DFT results

We ran LDA (VWN) on ordered Mg0.5Zn0.5Cl2 (space group P2/m, No. 10) and found that its electron effective mass is 0.43 mₑ. When ordered ZnSe0.5S0.5 (space group Cm, No. 8) is calculated with DFT-PBEsol, the density ρ is 4.827 g/cm³, the nearest-neighbor distance averaged over all atoms is 2.355 angstrom, the a-axis length is 14.40 angstrom, the unit-cell parameter b is 3.883 angstrom, the cell length c is 6.722 angstrom and the lattice angle β of the conventional cell is 117.8 °. When a neutral interstitial oxygen atom (O(i)) in B6Ba (space group R-3m, No. 166) (under +3% of biaxial strain in the (111) plane, 28-atom cell) is calculated with DFT-PBEsol, the maximum host-atom displacement Δr_max is 0.379 angstrom. We ran DFT-PBEsol on ordered InSb0.25P0.75 (space group P-43m, No. 215) and found that its calculated energy band gap is 0.00 eV. When the O4RuW (010) surface (space group Cmmm, No. 65) (10.3 Å film) is calculated with DFT-PBEsol, the electronic DOS in a window of about ±0.2 eV centered on the Fermi energy is 0.437 states/eV per atom. We ran r2SCAN+D3(BJ) on a bismuth-on-molybdenum substitution (Bi(Mo)) in MoRe3S4Te4 (space group R3m, No. 160) (1 in 4) (remark: doubtful: it includes the strain energy of another functional's geometry) and found that its energy of substitution is 3.56 eV. When MnBi (P63/mmc) is measured, the volume is 24.50 Å³/atom (diffraction). When MnBi (space group P63/mmc) is calculated with DFT-PBEsol, the atomic volume is 21.7 Å3/atom. When a neutral selenium self-interstitial (Se(i)) in MnSe (space group C2/m, No. 12) (under +2% of biaxial strain in the (11-20) plane, 36-atom cell) is calculated with DFT-HSE06 (remark: doubtful), the cell spin magnetic moment is 0.000 Bohr magnetons. We ran optB88-vdW on a (0001)-cut slab of Cu (about 14 Å thick, with Co for the outermost Cu) and found that its total magnetic moment per atom is 0.47 Bohr magnetons per atom. When Co substituting for Cu in Na3CuO2 (space group R-3c) (1 in 4) is calculated with DFT-PBE, the energy of substitution is 0.28 eV. We ran DFT-r2SCAN on the AlGa2In2P5 (11-20) surface (space group R3m, No. 160) (6.0 Å film) and found that its E_vac − E_CBM is 4.84 eV. When a sheet of Ta4SeS (space group P4mm) (2 layers) is calculated with DFT-PBE, the electronic DOS in a window of about ±0.2 eV centered on the Fermi energy is 0.561 states/eV per atom.